Calculated properties

At the DFT-r2SCAN level, Sr3WO6 [P21/c] shows a volume per atom of 14.3 Å^3/atom. At the DFT-r2SCAN level, Be₂SiP₂Se [I-4m2, No. 119] shows a ΔEf of -0.60 eV atom⁻¹. At the r2SCAN+rVV10 level, PdGeSe [Pca21] shows a bulk modulus B0 of 114 GPa. At the DFT-r2SCAN level, C15 CaAl₂ shows a volume per atom of 21.1 Å^3/atom. Experimentally, it has a volume of 21.49 Å³/atom (diffraction). According to r2SCAN+rVV10, Ca₇Bi₃O₂ [Cmmm, No. 65] has a ΔEf of -1.70 eV atom⁻¹. At the phonons alone in PBEsol, with the spins held in order, at 300 K level, MnFe₃Co₄ [Im-3m, No. 229] shows a resistivity due to electron-phonon scattering at 300 K of 4.06 micro-ohm cm and an electron mean free path due to electron-phonon scattering at 300 K of 49.2 nm. According to DFT-r2SCAN, the (10-12) facet of TaNbN₂ [P6₃/mmc, No. 194] has a work function of 4.08 eV. At the Boltzmann equation in r2SCAN+rVV10 level, Cd₂GeSiAs₄ [I-4, No. 82] shows a wave-like tunneling fraction of the lattice thermal conductivity at 300 K from the Boltzmann transport equation with r2SCAN of 1.11 %, a κL,max/κL,min at 300 K (r2SCAN, BTE) of 1.11, a κ_lat along the lowest-conductivity axis (T = 300 K, BTE, r²SCAN) of 6.40 W m⁻¹ K⁻¹, a mean relative spectral width of the phonon modes at 300 K from Boltzmann transport theory at the r²SCAN level of 1.17 % and a direction-averaged lattice thermal conductivity κL at 300 K from dispersion-corrected r2SCAN of 6.9 W m⁻¹ K⁻¹. According to G0W0@r2SCAN (with r2SCAN's spin-orbit coupling added), SrAl₂C₂ [P-3m1, No. 164] has a theoretical direct bandgap Eg,dir (G0W0 with SOC) of 2.26 eV and a theoretical energy of the minimum direct gap above Eg in G₀W₀ with SO coupling of 1.00 eV. According to DFT-r2SCAN, MgPdF₆ [R-3, No. 148] has a bulk modulus B0 of 39 GPa. At the r2SCAN+rVV10 level, ZnSb₂ [P2₁/c, No. 14] shows a ΔEf of -0.06 eV atom⁻¹. At the DFT-r2SCAN level, the (102) facet of HgAl₂SiSb₄ [I-42m, No. 121] shows an E_surf of 0.55 J/m². At the DFT-r2SCAN level, La₂BeSiO₆ [C2, No. 5] shows a ρ of 5.29 g/cm^3 and an atomization energy per atom of 6.70 eV atom⁻¹. At the DFT-HSE06 level, SrSnTeO₆ [P312, No. 149] shows a ΔEf of -1.81 eV atom⁻¹. According to DFT-r2SCAN, SnGe [R-3m] has a magnetization M of 0.00 μB per atom. At the DFT-r2SCAN level, HfBeC [P63/mmc] shows a r2SCAN electron-phonon resistivity at 300 K in the lowest-resistivity direction of 6.93 micro-ohm cm, a r2SCAN electrical resistivity anisotropy ratio (max/min) of 1.22, a Ziman resistivity ρe-ph at T = 77 K of 0.70 micro-ohm cm, a temperature coefficient of the phonon-limited resistivity at 300 K in r2SCAN of 0.454 % per K, an electron transport lifetime τtr at 300 K (Drude model, r2SCAN) of 29.5 fs and an unscreened plasma frequency ωp from the r²SCAN functional of 4.74 eV. At the r2SCAN+U level, Cu₂TaNbO₆ [C2/m, No. 12] shows a bulk modulus B0 of 57 GPa. According to r2SCAN+rVV10, KAu11Ga20 [P-3m1] has a ρ of 9.52 g/cm^3, a signed distance to the hull of all other phases (positive above) of 30 meV per atom, an atomization energy per atom of 3.44 eV atom⁻¹ and a total DOS at the Fermi energy of 0.26 per eV per atom. According to r2SCAN+U, BaLaNiNbO₆ [P2₁/m, No. 11] has a site magnetic moment (max.) of 1.69 μB, a saturation magnetic polarisation Js of 0.00 T and an energy gain of the FM state over the most stable alternative spin configuration of -30 meV per magnetic atom. According to HSEsol, gallium(II) sulfide (GaS) [R-3m, No. 166] has a magnetization M of 0.00 μB per atom. According to r2SCAN+U, Rb₅NiO₄ [Pbca, No. 61] has a bulk modulus B0 of 25 GPa. At the r2SCAN+U level, kusachiite (copper bismuth oxide) shows a magnetization M of 0.00 μB per atom. At the DFT-r2SCAN level, Li₃MgZrNb₃W₄O₂₄ [R3, No. 146] shows a magnetization M of 0.00 μB per atom. At the r2SCAN, quasi-harmonic to first order level, Hf₆Fe₂₃ [Fm-3m, No. 225] shows a direction-averaged linear expansion coefficient αL(300 K) computed with the r2SCAN functional of 9.2 ppm/°C, a mean αL (r²SCAN, 300–1000 K) of 10.0 ppm/°C, a Grüneisen γ (300 K, r²SCAN) of 1.47 and a thermal pressure coefficient αK_T at 300 K calculated with r²SCAN of 4.16 MPa/K.